Computed values

Crystal, Symmetry, System, observed, Theory, Remark, Result
TiNbGe₄, #22, -, -, DFT (PBE), -, a 5.055 Å; lattice parameter b 8.708 Å; lattice constant c 8.896 Å; volumetric mass density 7.315 g/cm^3; average distance from each atom to its closest neighbor 2.651 Å; mean Ti–neighbor distance (10 nearest neighbors) 2.811 Å
Ag₃AsS₃, #161, "point defect Si_As, 1 in 4", -, DFT (PBEsol), -, a 10.24 Å; lattice constant c 9.284 Å; average of the 3 shortest interatomic distances from the doping site 2.213 Å; ΔV_atom/V_atom -1.853 %
CsCl-type GaCo, -, -, a = 2.878 Å (diffraction), DFT (PBE), -, a 2.883 Å; volumetric mass density 8.915 g/cm^3; average distance from each atom to its closest neighbor 2.497 Å; separation of the closest pair of atoms 2.497 Å
BN, P-6m2, "Be substituting for B (site 1 of 2), 1 in 18", -, rev-vdW-DF2, -, a 2.526 Å; lattice constant c 6.451 Å; average of the 3 shortest interatomic distances from the doping site 1.546 Å; ΔV_atom/V_atom 0.797 %
orthorhombic AgF₂, -, -, "a = 5.568, b = 5.831, c = 5.101 Å (orthorhombic Pbca, single crystal, single-crystal X-ray diffraction, on the paper's own axes), density 5.942 g/cm³ (293 K)", PBE+D3(BJ), -, a 5.247 Å; lattice parameter b 5.672 Å; lattice constant c 5.811 Å; volumetric mass density 5.601 g/cm^3; average distance from each atom to its closest neighbor 2.106 Å; average interlayer spacing 2.906 Å
Al₂TeSe, -, "point defect Sb_Se in a sheet, 1 in 9", -, DFT (PBEsol), -, a 3.931 Å; vertical distance between the top and bottom atoms 5.050 Å; average of the 3 shortest interatomic distances from the doping site 2.638 Å; per-atom area change ΔA/A_0 1.766 %
SrAl4, I4/mmm, "Ge substituting for Al (5-fold site), 5% Ge", -, DFT (PBEsol), -, a 4.435 Å; lattice constant c 11.08 Å; average of the 5 shortest interatomic distances from the doping site 2.633 Å; ΔV_atom/V_atom -0.285 %
WVS₃Se, #156, -, -, PBE+D3(BJ), -, a 3.182 Å; lattice constant c 11.97 Å
Mo₂SSe₃, #156, "point defect Re_Mo (next to 6 Se), 1 in 8", -, PBE+D3(BJ), -, a 3.227 Å; lattice constant c 12.53 Å; average of the 6 shortest interatomic distances from the doping site 2.518 Å; ΔV_atom/V_atom -1.365 %
GeSi₄C₄Sn, #8, "point defect B_C (site 1 of 4), 1 in 12", -, DFT (PBE), -, a 5.753 Å; lattice parameter b 3.322 Å; lattice constant c 14.30 Å; average of the 4 shortest interatomic distances from the doping site 2.010 Å; ΔV_atom/V_atom 1.412 %
W₂MoSi₆, #21, "point defect Nb_W, 12.5% Nb", -, DFT (PBE), -, a 4.635 Å; lattice parameter b 8.046 Å; lattice constant c 6.614 Å; average of the 10 shortest interatomic distances from the doping site 2.650 Å; ΔV_atom/V_atom 0.579 %
TaMoS₄, #187, -, -, PBE+D3(BJ), -, a 3.228 Å; lattice constant c 12.01 Å
In2Ge2O7, Fd-3m, "Pb substituting for In, 1 in 8", -, DFT (PBE), -, a 9.919 Å; average of the 2 shortest interatomic distances from the doping site 2.288 Å; ΔV_atom/V_atom 1.430 %
Sn2SiGe3, P3m1, "Sb substituting for Ge (next to 1 Si and 3 Sn), 1 in 12", -, DFT (PBEsol), -, a 4.219 Å; lattice constant c 10.39 Å; average of the 4 shortest interatomic distances from the doping site 2.742 Å; ΔV_atom/V_atom 2.524 %
Cu2NF, P-4m2, -, -, DFT (PBE), -, a 2.941 Å; lattice constant c 5.603 Å
In₂SeS, #186, -, -, r2SCAN+D3(BJ), -, a 3.946 Å; lattice constant c 16.64 Å; volumetric mass density 5.041 g/cm^3; average distance from each atom to its closest neighbor 2.582 Å; average interlayer spacing 8.321 Å
Cd2PI, P3m1, -, -, DFT (PBEsol), -, a 4.349 Å; lattice constant c 7.562 Å
YCu2Er, Fm-3m, "Au substituting for Cu, 1 in 16", -, DFT (PBEsol), -, a 6.849 Å; average of the 8 shortest interatomic distances from the doping site 2.997 Å; ΔV_atom/V_atom 1.080 %
Ta₆SnPb, #200, -, -, DFT (PBEsol), -, a 5.286 Å
KLiNb₂O₆, #5, -, -, DFT (r2SCAN), -, a 5.260 Å; lattice parameter b 9.624 Å; lattice constant c 5.479 Å
W₂S₃Se, #156, "point defect Cr_W (next to 6 S), 1 in 8", -, PBE+D3(BJ), doubtful, a 3.171 Å; lattice constant c 12.25 Å; average of the 6 shortest interatomic distances from the doping site 2.336 Å; ΔV_atom/V_atom -1.143 %
1T-TiSe₂, -, -, "a = 3.535, c = 6.004 Å (octahedral)", PBE+D3(BJ), -, a 3.483 Å; lattice constant c 5.862 Å
CdNiTi2O6, R3, "Bi substituting for Cd, 1 in 4", -, DFT (PBE), -, a 5.213 Å; lattice constant c 14.51 Å; average of the 6 shortest interatomic distances from the doping site 2.352 Å; ΔV_atom/V_atom 1.935 %
Cd₆SSe₅, #8, -, -, DFT (r2SCAN), -, a 22.41 Å; lattice parameter b 4.313 Å; lattice constant c 7.032 Å; interaxial angle β in the conventional cell 90.02 deg
AlBCO, #156, -, -, rev-vdW-DF2, -, a 2.841 Å; lattice constant c 5.629 Å; volumetric mass density 2.777 g/cm^3; average distance from each atom to its closest neighbor 1.711 Å; average interlayer spacing 5.629 Å
Co₃NiB₂, #65, -, -, DFT (PBEsol), -, a 4.168 Å; lattice parameter b 6.965 Å; lattice constant c 6.948 Å
ZnS, #119, "point defect P_S, under -1% of biaxial strain in the (001) plane, 6.25% P", -, DFT (PBEsol), -, a 3.751 Å; lattice constant c 5.424 Å; average of the 4 shortest interatomic distances from the doping site 2.281 Å; ΔV_atom/V_atom 0.013 %
WMoN, I-4m2, -, -, DFT (PBEsol), -, a 4.232 Å; lattice constant c 7.946 Å; volumetric mass density 13.71 g/cm^3; average distance from each atom to its closest neighbor 2.089 Å; separation of the closest pair of atoms 2.073 Å
HfTiSi₃Ge, #8, -, -, DFT (r2SCAN), -, a 7.239 Å; lattice parameter b 7.250 Å; lattice constant c 7.369 Å
Ni₂SeS, #156, -, -, DFT (PBEsol), -, a 3.522 Å; lattice constant c 5.122 Å
CsCl-type RbBr, #221, -, "RbBr (Fm-3m): density 3.35 g/cm³ (single crystal, 300 K)", DFT (PBEsol), -, a 4.085 Å; volumetric mass density 4.028 g/cm^3; average distance from each atom to its closest neighbor 3.538 Å; separation of the closest pair of atoms 3.538 Å
La2Ni2In, P4/mbm, -, "a = 7.645, c = 3.891 Å (tetragonal Mo2FeB2 type, single crystal, powder XRD)", DFT (PBEsol), -, a 7.508 Å; lattice constant c 3.824 Å; volumetric mass density 7.857 g/cm^3; average distance from each atom to its closest neighbor 2.780 Å; separation of the closest pair of atoms 2.568 Å